formula & space group & system & theory & remark & calculated band gap [eV] & expt. \\
\hline
O4 P1 Sc1 & #14 & using the ScSbO$_{4}$ cell parameters & GW (G0W0 from HSE06) & - & 4.46 & unstrained O4 P1 Sc1 (I41/amd): optical gap 7.0 eV (single crystal, excitonic) \\
MgInGaO4 & R3m & -3% biaxial strain in the (0001) plane, other dimensions held & HSE & - & 4.16 & - \\
Rb4RuO4 & C2/m & +2.25% shear strain between [100] and [010] & SCAN+rVV10 & doubtful: differences from other cells or methods may come from unequal k-meshes, smearings or other settings & 0.68 & - \\
ordered Hf$_{0.5}$Zr$_{0.5}$S$_{1.5}$Te$_{0.5}$ & #156 & under biaxial strain of +1.5% in the (0001) plane, other dimensions fixed & HSE06+D3(BJ) & - & 0.00 & - \\
rock-salt CdS & - & (001) biaxial strain, ε = +2% & SCAN0 & - & 1.95 & unstrained CdS (hexagonal (greenockite)): band gap 2.42 eV (direct) \\
Li2CaI4 & C2/m & - & r²SCAN & - & 4.35 & - \\
Au1 Pt1 Sc1 Zn1 & #216 & - & LAK & - & 0.00 & - \\
Ga4TeSeS2 & Cm & -1% biaxial strain in the (100) plane & r2SCAN+rVV10 & - & 1.46 & - \\
NaGeCl3 & R3c & +1.5% biaxial strain in the (0001) plane & HSE & - & 4.89 & - \\
Mg1 Ni1 O2 & #47 & under uniaxial strain of -1.5% in the [001] direction & AM05 & - & 0.54 & - \\
Ag1 Ba2 & #140 & - & HSE & - & 0.00 & - \\
Ag3 B1 & #182 & - & OFR2 & - & 0.00 & - \\